First-principles data

1. Pt$_6$MnCr [P4/mmm, No. 123]: LAK density of states within about 0.2 eV of the Fermi level 0.904 states/eV per atom, spin polarisation near the Fermi level 47.43 %, largest spin moment on one atom 4.088 μB
2. triiron silicide [Fm$\bar{3}$m, No. 225], uniaxial [111] strain of -1.5%: DFT (PBEsol) density of states within about 0.2 eV of the Fermi level 0.929 states/eV per atom, mean Fermi velocity 1.984 10⁵ m/s, spin polarisation near the Fermi level 17.90 %, largest spin moment on one atom 2.465 μB, uniaxial stress, positive in tension -6.419 GPa; vs observed: unstrained Fe3Si (Fm-3m): ordered moment = 1.2 μB (for Fe)
3. Cu$_4$Au$_2$Pt [Cmmm, No. 65]: MS1 density of states within about 0.2 eV of the Fermi level 0.339 states/eV per atom
4. ScLuSi [I4/mmm, No. 139], (001) plane strained biaxially by -2%: DFT-LDA density of states within about 0.2 eV of the Fermi level 1.306 states/eV per atom
5. YCaB$_2$O$_6$ [R$\bar{3}$, No. 148]: OFR2 (remark: doubtful: the average over energy may be far from the value at the Fermi level itself, and can even change the other way) density of states within about 0.2 eV of the Fermi level 0.715 states/eV per atom
6. LiPd$_3$La$_4$ [Pmm2, No. 25], lattice fixed to that of La$_4$Au$_3$Li: r2SCAN meta-GGA density of states within about 0.2 eV of the Fermi level 0.877 states/eV per atom
7. ZnPdO$_2$ [R$\bar{3}$m, No. 166]: vdW-DF3-opt2 density of states within about 0.2 eV of the Fermi level 0.677 states/eV per atom, mean Fermi velocity 3.776 10⁵ m/s
8. CrB-type niobium monoboride: MN15-L density of states within about 0.2 eV of the Fermi level 0.233 states/eV per atom, mean Fermi velocity 6.119 10⁵ m/s